formula	symmetry	case	method	remark	result	expt.
BiSbTe$_{3}$	-	neutral Bi antisite on the Sb site (Bi$_{\mathrm{Sb}}$) in a sheet, 20-atom supercell	HSE06@PBE	doubtful	theoretical widest gap near the Fermi level 1.240 eV	-
WMoS$_{2}$Se$_{2}$	P3m1, #156	P substitutional on Se (P$_{\mathrm{Se}}$) (next to 3 W), on 1 of 8 sublattice sites	GFN1-xTB (tight binding)	-	theoretical widest gap near the Fermi level 0.652 eV; theoretical gap between filled and empty levels 0.000 eV	WMoS2Se2 (alloy, P63/mmc): optical gap = 1.74 eV (nanostructure, UV-Vis absorbance)
BSi14Sn15	Cm	-	GGA-PBEsol	-	theoretical widest gap near the Fermi level 0.350 eV; theoretical gap between filled and empty levels 0.000 eV	-
Ce$_{2}$SnSiO$_{8}$	I-4m2, #119	neutral Cu in an interstitial position (Cu$_{\mathrm{i}}$), 36-atom supercell	GGA-PBE	-	theoretical widest gap near the Fermi level 0.735 eV; theoretical gap between filled and empty levels 0.000 eV	-
zinc blende Si$_{0.5}$Ge$_{0.5}$	-	-	GGA-PBE	-	theoretical widest gap near the Fermi level 0.614 eV; theoretical gap between filled and empty levels 0.614 eV	Si0.5Ge0.5 (alloy, amorphous): optical gap = 1.45 eV (film, hydrogenated a-Si,Ge:H, about 50 at.% Ge, glow discharge, Tauc plot)
elemental silicon (Si)	C2/m, #12	-	TPSS	-	theoretical widest gap near the Fermi level 0.367 eV; theoretical gap between filled and empty levels 0.367 eV	Si (Fd-3m): band gap = 1.1 eV (bulk)
antimony sulfide bromide (SbSBr)	Pnma, #62	-	DFT-LDA	-	theoretical widest gap near the Fermi level 1.501 eV; theoretical gap between filled and empty levels 1.501 eV	band gap = 2.2 eV
ordered Ge$_{0.5}$Si$_{2.5}$N$_{4}$	I-4, #82	Sb substitutional on Si (Sb$_{\mathrm{Si}}$) (site 2 of 2), on 1 of 10 sublattice sites	PBEsol0	-	theoretical widest gap near the Fermi level 2.162 eV; theoretical gap between filled and empty levels 0.000 eV	-
ordered CdS$_{0.2}$Se$_{0.8}$	Cm, #8	Ag substitutional on Cd (Ag$_{\mathrm{Cd}}$) (site 2 of 5), on 1 of 15 sublattice sites	WC	-	theoretical widest gap near the Fermi level 0.215 eV; theoretical gap between filled and empty levels 0.000 eV	-
SnO	Pmn21	neutral O interstitial, under +2.4% of biaxial strain in the (010) plane, 32-atom cell	HSE	-	theoretical widest gap near the Fermi level 2.075 eV; theoretical gap between filled and empty levels 2.075 eV	undoped SnO (P4/nmm): band gap = 0.7 eV
LaScTa2O8	Cm	neutral O vacancy (site 4 of 8), 24-atom cell	PBE0	-	theoretical widest gap near the Fermi level 2.948 eV; theoretical gap between filled and empty levels 2.729 eV	-
AlIn3S6	R3	neutral H interstitial, 30-atom cell	PBE+D4	-	theoretical widest gap near the Fermi level 0.991 eV; theoretical gap between filled and empty levels 0.000 eV	-